formula	space group	measured	method	remark	result
YGe2TaO8	I-4m2, No. 119	-	SevenNet-l3i5 (machine-learned potential)	-	c44 69.59 GPa; Poisson's ratio (Hill) 0.315
Mg3Au2Zn	P4/mmm	-	SevenNet-0 (machine-learned potential)	-	c44 24.65 GPa; Poisson's ratio (Hill) 0.418
Bi2AuAs	R3m, No. 160	-	PET-OMAD-S (machine-learned potential)	-	c44 27.75 GPa; Poisson's ratio (Hill) 0.390
NiAl8MoTi2	P3m1, No. 156	-	EAM (force field)	-	c44 25.65 GPa; max. Γ phonon freq. (computed cell) 417.0 cm-1; Poisson's ratio (Hill) 0.332; polycrystalline longitudinal sound velocity 5.288 km s⁻¹; transverse wave speed cT in a polycrystalline solid 2.653 km s⁻¹; Debye temperature (elastic) 347.9 K
ZnHf2C	P6_3/mmc, No. 194	-	PET-MAD-S 1.6 (machine-learned potential)	-	c44 56.81 GPa; Poisson's ratio (Hill) 0.236; polycrystalline longitudinal sound velocity 4.472 km s⁻¹; transverse wave speed cT in a polycrystalline solid 2.627 km s⁻¹; Debye temperature (elastic) 343.8 K
PbTe	P63/mmc	PbTe (Fm-3m): transverse speed of sound = 1559 m/s; PbTe (NaCl type, Fm-3m): longitudinal speed of sound = 2900 m/s, or 2.9 km/s; PbTe (cubic, Fm-3m): Poisson's ratio = 0.27 (polycrystal, 293 K); PbTe (phase not stated): Debye temperature = 136 K (100 K)	SevenNet-l3i5 (machine-learned potential)	-	c44 33.43 GPa; Poisson's ratio (Hill) 0.286; polycrystalline longitudinal sound velocity 2.833 km s⁻¹; transverse wave speed cT in a polycrystalline solid 1.552 km s⁻¹; Debye temperature (elastic) 156.8 K
AlPtCoNb	F222, No. 22	-	MACE-MPA-0 (machine-learned potential)	-	c44 78.51 GPa; Poisson's ratio (Hill) 0.356; polycrystalline longitudinal sound velocity 5.084 km s⁻¹; transverse wave speed cT in a polycrystalline solid 2.404 km s⁻¹; Debye temperature (elastic) 330.1 K
Ag8Pt	I4/mmm, No. 139	-	PET-OMAD-S (machine-learned potential)	-	c44 57.27 GPa; Poisson's ratio (Hill) 0.349; polycrystalline longitudinal sound velocity 3.922 km s⁻¹; transverse wave speed cT in a polycrystalline solid 1.887 km s⁻¹; Debye temperature (elastic) 248.8 K
BaPtPdAl2	Cmme	-	MACE-MPA-0 (machine-learned potential)	-	c44 36.18 GPa; Poisson's ratio (Hill) 0.329; polycrystalline longitudinal sound velocity 3.777 km s⁻¹; transverse wave speed cT in a polycrystalline solid 1.906 km s⁻¹; Debye temperature (elastic) 228.4 K
Sn4PSe3	I4/mmm, No. 139	-	PET-MAD-S 1.6 (machine-learned potential)	-	c44 18.94 GPa; Poisson's ratio (Hill) 0.288; polycrystalline longitudinal sound velocity 3.978 km s⁻¹; transverse wave speed cT in a polycrystalline solid 2.171 km s⁻¹; Debye temperature (elastic) 244.1 K
AgNi2Co3	P-6m2, No. 187	-	PET-OMat-S (machine-learned potential)	-	c44 47.71 GPa; Poisson's ratio (Hill) 0.325; polycrystalline longitudinal sound velocity 5.255 km s⁻¹; transverse wave speed cT in a polycrystalline solid 2.677 km s⁻¹; Debye temperature (elastic) 389.6 K
Pd7Ag2	P-31m	-	SevenNet-l3i5 (machine-learned potential)	-	c44 38.25 GPa; Poisson's ratio (Hill) 0.362; polycrystalline longitudinal sound velocity 4.353 km s⁻¹; transverse wave speed cT in a polycrystalline solid 2.023 km s⁻¹; Debye temperature (elastic) 269.7 K
GaScMg	P6_3/mmc, No. 194	-	MACE-MPA-0 (machine-learned potential)	-	c44 28.84 GPa; Poisson's ratio (Hill) 0.273; polycrystalline longitudinal sound velocity 5.217 km s⁻¹; transverse wave speed cT in a polycrystalline solid 2.914 km s⁻¹; Debye temperature (elastic) 360.8 K
GaZn2NaO4	I-42m, No. 121	-	MACE-MPA-0+D3(BJ) (machine-learned potential)	-	c44 54.63 GPa; max. Γ phonon freq. (computed cell) 613.8 cm-1; Poisson's ratio (Hill) 0.366; polycrystalline longitudinal sound velocity 5.565 km s⁻¹; transverse wave speed cT in a polycrystalline solid 2.559 km s⁻¹; Debye temperature (elastic) 369.4 K
Ir4RhAl5	P4/mmm	-	PET-OMat-S (machine-learned potential)	-	c44 122.7 GPa; Poisson's ratio (Hill) 0.299; polycrystalline longitudinal sound velocity 5.396 km s⁻¹; transverse wave speed cT in a polycrystalline solid 2.891 km s⁻¹; Debye temperature (elastic) 402.2 K
FeSi2	P4_2/mnm, No. 136	-	r²SCAN	-	c44 93.24 GPa; Poisson's ratio (Hill) 0.274
RhPt2Ni5	I4/mmm	-	MACE-MPA-0 (machine-learned potential)	-	c44 126.5 GPa; max. Γ phonon freq. (computed cell) 252.7 cm-1; Poisson's ratio (Hill) 0.309; polycrystalline longitudinal sound velocity 5.209 km s⁻¹; transverse wave speed cT in a polycrystalline solid 2.739 km s⁻¹; Debye temperature (elastic) 390.7 K
GaFe8Sc3	R3m, No. 160	-	PET-OMat-S (machine-learned potential)	-	c44 59.61 GPa; Poisson's ratio (Hill) 0.187
V8Ga4BC3	R3m	-	SevenNet-l3i5 (machine-learned potential)	-	c44 49.19 GPa; max. Γ phonon freq. (computed cell) 704.7 cm-1; excess enthalpy over a mechanical mixture of R3m V2GaC and R3m V2GaB -0.478 meV per atom; Poisson's ratio (Hill) 0.354; polycrystalline longitudinal sound velocity 5.969 km s⁻¹; transverse wave speed cT in a polycrystalline solid 2.838 km s⁻¹
BiMoF6	R-3, No. 148	-	PET-OMat-S (machine-learned potential)	doubtful: it relaxed to a cell whose proportions differ from the given one's by over 8%	c44 20.68 GPa; Poisson's ratio (Hill) -0.119; polycrystalline longitudinal sound velocity 2.288 km s⁻¹; transverse wave speed cT in a polycrystalline solid 1.701 km s⁻¹; Debye temperature (elastic) 202.7 K
TiIrGe	P-6m2	TiIrGe (Pnma): Debye temperature = 399 K (polycrystal, calorimetric, T^3 term of low-temperature specific heat)	PET-MAD-S 1.6 (machine-learned potential)	-	c44 41.20 GPa; Poisson's ratio (Hill) 0.349; polycrystalline longitudinal sound velocity 4.497 km s⁻¹; transverse wave speed cT in a polycrystalline solid 2.165 km s⁻¹; Debye temperature (elastic) 292.7 K
SbAlO3	R3m	-	PBEsol	-	c44 39.25 GPa; Poisson's ratio (Hill) 0.284; polycrystalline longitudinal sound velocity 5.791 km s⁻¹; transverse wave speed cT in a polycrystalline solid 3.180 km s⁻¹; Debye temperature (elastic) 471.4 K
NiTaHf2	P4/mmm, No. 123	-	PET-OMat-S (machine-learned potential)	-	c44 73.46 GPa; Poisson's ratio (Hill) 0.326; polycrystalline longitudinal sound velocity 4.023 km s⁻¹; transverse wave speed cT in a polycrystalline solid 2.046 km s⁻¹; Debye temperature (elastic) 259.9 K
Sb2ScAlO6	R3m, No. 160	-	PBEsol	-	c44 21.63 GPa; max. Γ phonon freq. (computed cell) 749.8 cm-1; excess enthalpy over a mechanical mixture of R3m SbAlO3 and R3m SbScO3 12.83 meV per atom; Poisson's ratio (Hill) 0.323; polycrystalline longitudinal sound velocity 5.352 km s⁻¹; transverse wave speed cT in a polycrystalline solid 2.739 km s⁻¹